Computed values

compound	space group	system	lab value	functional	atomic volume [Å³ per atom]
indium metal	P6/mmm	-	In (I4/mmm): volume = 26.14 Å³/atom (diffraction)	DFT-PBEsol	26.3
Sn5Si6	C2/c	-	-	DFT-PBE	22.7
PtPd2NiGe4	Pm	-0.5% biaxial strain in the (001) plane	-	PET-OMat-S (machine-learned potential)	15.9
TaNb2P3	I4/mmm	-	-	DFT (r2SCAN)	16.2
wurtzite zinc(II) sulfide	-	-3.6% biaxial strain in the (11-20) plane	unstrained ZnS (P63mc): volume = 19.81 Å³/atom (diffraction)	PBE+D3	19.2
ordered MoS1.25Se0.75	Pm	Pm order with 25% unlike pairs	-	PBE+D3(BJ)	18.2
body-centered cubic columbium	-	+2% biaxial strain in the (001) plane	unstrained Nb (Im-3m): volume = 18.07 Å³/atom (diffraction)	GFN1-xTB (tight binding)	19.4
c-hafnium dioxide	-	-	volume = 11.15 Å³/atom (diffraction)	DFT (LDA)	10.4
Fe4CdB4Pb	Cmmm	-	-	PET-OMat-S (machine-learned potential)	11.3
HfSi4C3Ge2	I-4m2	-	-	DFT-PBEsol	14.9
L12 trinickel silicide	-	at 5 GPa	-	revPBE	10.7
Ag2CuSn	Pmn21	at 4 GPa	-	DFT-PBEsol	16.2
LaPbAlTiO6	F-43m	-	-	DFT (LDA)	11.1
Rb	Im-3m	-	volume = 88.23 Å³/atom (77 K, diffraction)	SevenNet-l3i5 (machine-learned potential)	96.6
K2TaVO6	P4/mmm	-	-	PET-MAD-S 1.6 (machine-learned potential)	11.9
tricobalt boride	P-3m1	-	Co3B (Pnma): volume = 9.54 Å³/atom (diffraction)	DFT-PBE	9.6